GFN1-xTB (tight binding) gives Ga$_{4}$Al$_{4}$P$_{7}$As [P3m1] (under uniaxial strain of -0.5% in the [0001] direction) an atomic volume of 22 Å³/atom.
PET-MAD-S 1.6 (machine-learned potential) predicts that B20 CoSi (+0.5% equibiaxial strain in (111)) has an atomic volume of 11 Å³/atom.
Stillinger-Weber (force field) predicts that CdZnSeTe [Pm] has an atomic volume of 28 Å³/atom.
rev-vdW-DF2 gives SnGeSi8 [R3m] an atomic volume of 22 Å³/atom.
PBEsol gives InP [P-6m2] an atomic volume of 21 Å³/atom. Measurements on InP (F-43m) find a volume of 25.03 Å³/atom (diffraction).
r2SCAN gives Al3P2As [P-3m1] an atomic volume of 17 Å³/atom.
EAM (force field) gives FeCoNi [I4mm] an atomic volume of 11 Å³/atom.
PBE gives LaPd$_{2}$Si$_{3}$ [P6/mmm] an atomic volume of 18 Å³/atom.
PBE predicts that InSc$_{4}$N$_{5}$ [R3m] has an atomic volume of 15 Å³/atom.
PET-OMat-S+D3(BJ) (machine-learned potential) gives In$_{4}$Te$_{2}$SeS [P3m1] (under uniaxial strain of +0.5% in the [11$\bar{2}$0] direction) an atomic volume of 32 Å³/atom.
PET-OMat-S (machine-learned potential) predicts that BaMnPbBi [Imm2] (+3.6% uniaxial strain along [001]) (remark: doubtful: it relaxed to a cell whose proportions differ from the given one's by over 8%) has an atomic volume of 34 Å³/atom.
PBEsol predicts that Tl$_{3}$NbS$_{2}$Se$_{2}$ [Fmm2] has an atomic volume of 28 Å³/atom.
PET-OMAD-S (machine-learned potential) gives Zr3TiO8 [P-4m2] an atomic volume of 11 Å³/atom.
PET-OMat-S (machine-learned potential) predicts that TaVC$_{2}$ [P4/mmm] (at p = 5 GPa) has an atomic volume of 10 Å³/atom.
PBE+U gives orthorhombic PrCrO$_{3}$ an atomic volume of 12 Å³/atom. In the lab, PrCrO3 (Pm-3m) shows a volume of 11.77 Å³/atom (diffraction).
MACE-MPA-0 (machine-learned potential) gives Fe$_{4}$Co$_{3}$Ni [P4/mmm] (under uniaxial strain of +1% in the [110] direction) an atomic volume of 12 Å³/atom.
PET-OMat-S (machine-learned potential) gives Na5AlSe2S2 [P21] an atomic volume of 25 Å³/atom.
PBE gives La$_{2}$NiZnS$_{6}$ [R$\bar{3}$] an atomic volume of 20 Å³/atom.
SevenNet-l3i5 (machine-learned potential) predicts that SiGe5N8 [Pm] has an atomic volume of 12 Å³/atom.
PBE predicts that TaNbO$_{5}$ [Cm] has an atomic volume of 14 Å³/atom.
PBE predicts that Li$_{6}$NBr$_{3}$ [I4/m] (under uniaxial strain of -4.5% in the [100] direction) has an atomic volume of 18 Å³/atom. Experiment gives unstrained Li6NBr3 (Fm-3m) a volume of 17.59 Å³/atom (diffraction).
LDA predicts that SnCd3Br8 [P-6m2] has an atomic volume of 30 Å³/atom.
PBE+D3(BJ) predicts that MoReSe$_{4}$ [P$\bar{6}$m2] has an atomic volume of 19 Å³/atom.
PBE predicts that beta-AgI [P63mc] has an atomic volume of 38 Å³/atom. When it is measured, the volume is 34.03 Å³/atom (diffraction).
rev-vdW-DF2 gives FeSbTe$_{4}$ [P2/m] an atomic volume of 27 Å³/atom.
EAM (force field) predicts that CoPt$_{2}$Ni$_{3}$ [Cm] (+0.8% equibiaxial strain in (100)) has an atomic volume of 12 Å³/atom.
PBE gives VW$_{2}$CN$_{2}$ [Cm] (+1.5% equibiaxial strain in (010)) an atomic volume of 10 Å³/atom.
PET-MAD-S 1.6+D3(BJ) (machine-learned potential) gives ZnGeN$_{2}$ [R3m] an atomic volume of 11 Å³/atom. When ZnGeN2 (Pna21) is measured, the volume is 11.40 Å³/atom (diffraction).
LDA predicts that Te [Pm$\bar{3}$m] has an atomic volume of 31 Å³/atom. In experiments on Te (P3121), the volume is 34.00 Å³/atom (diffraction).
SevenNet-0 (machine-learned potential) gives GaIn$_{5}$N$_{6}$ [P3m1] (under uniaxial strain of +1.2% in the [0001] direction) an atomic volume of 15 Å³/atom.
PET-OMAD-S (machine-learned potential) gives LiInB$_{2}$C$_{2}$ [Imm2] an atomic volume of 12 Å³/atom.
PET-OMat-S (machine-learned potential) gives rhombohedral BaTiO3 [R3m] an atomic volume of 14 Å³/atom. Experimentally, BaTiO3 (R3m) has a volume of 12.84 Å³/atom (diffraction).